Computed values

crystal & space group & case & functional & remark & calculated band gap Eg [eV] & expt. \\
\hline
tetragonal ZnMoNbTi & P4mm, No. 99 & -1% uniaxial strain along [001] & HSE06 & - & 0.00 & - \\
rhombohedral SnSc2As & R-3m, No. 166 & - & LDA & - & 0.00 & - \\
Na2PbS2 & P-3m1 & - & HSE06 & - & 2.40 & - \\
monoclinic yttrium niobate (YNbO4) & C2/m, No. 12 & - & rVV10 & - & 3.40 & YNbO4 (C2/c): band gap 4.1 eV \\
SrPdTe & F-43m & - & PBEsol & doubtful: the gap is so narrow that the bands may be crossed or inverted & 0.14 & - \\
rhombohedral Sc4SSe3Te2 & R3m, No. 160 & on the lattice of In4SSe3Te2 & MS-PBEl & - & 1.05 & - \\
chalcopyrite silver aluminum telluride & - & +0.8% biaxial strain in the (110) plane & r²SCAN & - & 1.66 & unstrained AgAlTe2 (chalcopyrite, I-42d): band gap 2.2 eV \\
cubic PtNiNb6 & Pm-3, No. 200 & - & HSE06 & - & 0.00 & - \\
tetragonal NiCo2Y3 & P4/mmm, No. 123 & - & HSE06 & - & 0.00 & - \\
rhombohedral V2SrBa2O8 & R-3m, No. 166 & - & r²SCAN & - & 4.18 & - \\
Zr2GaO & Cm & - & HISS & - & 0.00 & - \\
tetragonal ZnFeY2C & P4/mmm, No. 123 & +2.4% uniaxial strain along [110] & HSE12s & - & 0.00 & - \\
SnRhNb half-Heusler & - & +0.75% uniaxial strain along [111] & r²SCAN & - & 0.88 & - \\
trigonal Cd4SSe2Te & P3m1, No. 156 & - & r²SCAN & - & 0.48 & - \\
orthorhombic Ti4CN & Cmmm, No. 65 & - & OFR2 & - & 0.00 & - \\
tetragonal GaAgSiSe4 & I-4, No. 82 & - & PBEsol & - & 1.64 & GaAgSiSe4 (orthorhombic): band gap 2.42 eV (100 K) \\
tetragonal ZnMgLi2As2 & P-4m2, No. 115 & - & HSE06 & - & 1.81 & - \\
ZnGaAlS4 & I-4 & - & HISS & - & 4.65 & - \\
cubic PtGeSi & F-43m, No. 216 & - & HSEsol & - & 0.00 & - \\
tetragonal ZrGe2CuN & P4/mmm, No. 123 & - & HSE06 & - & 0.00 & - \\
ScInAl2N4 & C2/m & +1.6% biaxial strain in the (100) plane & r²SCAN & - & 2.31 & - \\
rhombohedral ScGeSbTe4 & R3m, No. 160 & +3% biaxial strain in the (0001) plane, other dimensions held & HSE06 & - & 0.53 & - \\
β-selenium dioxide & - & -1.6% biaxial strain in the (001) plane & LDA & - & 3.67 & - \\
monoclinic Sn2AlAg3Sr6 & C2, No. 5 & -1% uniaxial strain along [001] & HSE06 & - & 0.00 & - \\
MgPb2I6 & C2/m & - & HSE06+D3(BJ) & - & 3.07 & - \\
cubic MgCaRb2F6 & Fm-3m, No. 225 & - & HISS & - & 10.36 & - \\
tetragonal strontium orthosilicate (Sr2SiO4) & I4/mmm, No. 139 & on the lattice of Ca2SiO4 & HSE06 & - & 5.70 & - \\
trigonal PtTiSSe3 & P3m1, No. 156 & - & HSE06 & doubtful & 0.42 & - \\
ZrSSe & P3m1 & at 4.5 GPa & HSE06+D3(BJ) & - & 0.83 & ZrSSe (alloy, P-3m1) at ambient pressure: band gap 1.32 eV (optical absorption) \\
trigonal Cu2Mg2Sr3As4 & P-3m1, No. 164 & - & PBEsol & - & 0.30 & - \\
trigonal Al2GaIn3As6 & P3m1, No. 156 & - & HSE06 & - & 0.78 & - \\
Rh4Bi4SeS3 & R3 & - & HSE06 & - & 0.88 & - \\